Simulation summary

When the gold molybdenum selenide AuMo7Se16 in P1 is calculated with r2SCAN+rVV10, the average volume per atom is 21 Å3/atom. When the (10-1) face of potassium lead indium oxide K2PbIn2O6 in C2/m is calculated with r²SCAN, the γ_surf is 0.6 J/m^2. We ran r²SCAN on the gallium aluminum oxide Ga4Al2O9 in P-3c1 and found that its average volume per atom is 9 Å3/atom. When RbTmW2O8 in C2/c is calculated with the study of doping limits (r2SCAN, against HSE06's band edges), the VBM-referenced Fermi energy at the hole-doping limit is 1.50 eV and the EC − EF at the n-type doping limit is 0.09 eV. We ran a search for hops corrected in HSE06 (with a learned potential, which alone relaxed some or all structures) on the bismuth iridium oxide Bi6IrO12 in R-3 (remark: here with no correction for the supercell's size) and found that its V_O hopping barrier E_mig for the easiest percolating pathway at the HSE06 level is 0.89 eV. When AsMn7Mo8O48Sr16 in P1 is calculated with r2SCAN+U, the theoretical density is 5.43 g/cm3 and the ΔE vs. competing phases is 22 meV/atom. When the hafnium carbide Hf4C3 in C2/c is calculated with r²SCAN, the heat of formation is -1.0 eV atom⁻¹. We ran r²SCAN on Co2GaGe2 in P-3m1 and found that its elongation of the equilibrium morphology is 1.04, its flatness of the Wulff polyhedron is 1, its surface area fraction of the dominant form on the equilibrium crystal shape is 38 %, its area-weighted mean surface energy from the Wulff construction is 1.22 J/m^2, its formation energy of a 5-nanometer particle is 0.060 eV atom⁻¹ and its Wadell sphericity of the Wulff polyhedron is 0.91. When the rubidium titanium selenide RbTiSe2 in R-3m is calculated with r2SCAN+rVV10 (remark: the magnetic order is undecided), the largest local moment is 0.85 μ_B, the spontaneous magnetization is 0.00 T, the abs(P(EF)) is 0.00 % and the min(E_non-FM) − EFM is -1 meV per magnetic atom. We ran r²SCAN on the (111) face of cobalt manganese antimonide Co2MnSb in P4/mmm (slab: large) and found that its E_ads(C) from r2SCAN is 2.64 eV, its ΔE_CO* (r2SCAN) is -1.73 eV and its E_ads(C) − E_ads(CO) (r²SCAN) is 4.37 eV. We ran r²SCAN on the gallium zirconium nitride GaZr4N3 in P6_3/mmc and found that its magnetic moment per atom is 0.0 μB/atom. In experiments on SrBi2Nb2O9 (Cmc21), the band gap is 3.43 eV (powder, UV-visible absorption edge) and the density is 7.275 g/cm³ (from XRD lattice parameters). We ran HSE on the strontium bismuth niobium oxide SrBi2Nb2O9 in Cmc2_1 and found that its calculated Eg (direct) is 3.77 eV, its theoretical density is 7.09 g/cm3 and its ΔE vs. competing phases is -12 meV/atom. When BaPd2Zn3 intermetallic in Cmcm is calculated with r²SCAN, the bulk modulus B0 is 76 GPa. When A15 Mo3Sn is calculated with r²SCAN, the bulk modulus B0 is 230 GPa. We ran GGA-PBEsol on LaCuSi in P63/mmc and found that its heat of formation is -0.6 eV atom⁻¹. We ran HSE on SrMg2Sb2 in P-3m1 and found that its calculated Eg (direct) is 2.18 eV and its calculated SOC-corrected band gap is 1.28 eV. We ran r²SCAN on the (130) face of BaAgIn4 intermetallic in Cmcm and found that its electron work function is 3.8 eV. We ran r²SCAN on Ga2O7Si2 in C2/c and found that its static εr is 7. In the lab, Ga2S3 (Cc) shows a volume of 21.34 Å³/atom (294 K, diffraction). When Ga2S3 in C2/c is calculated with r²SCAN, the average volume per atom is 23 Å3/atom. We ran G0W0 with the Bethe-Salpeter equation (from r2SCAN) on NaCl-type CaSe and found that its G0W0-BSE energy of the first direct exciton is 4.77 eV and its calculated exciton binding energy included in the optical gap is 0.26 eV. We ran r²SCAN on the (0001) surface of BaHf3N4 in P63/mmc and found that its γ_surf is 0.6 J/m^2. When As3Be2PSn2 in C2 is calculated with HSE, the minimum site-exchange energy of two unlike atoms is 1.01 eV. We ran r²SCAN on AsGa2Se in P4/mmm and found that its G-modulus is 50 GPa and its Young's modulus is 123 GPa. When the (112) face of vanadium nickel boride VNiB in Pnma (ISPIN = 1) is calculated with r²SCAN, the electron work function is 4.8 eV.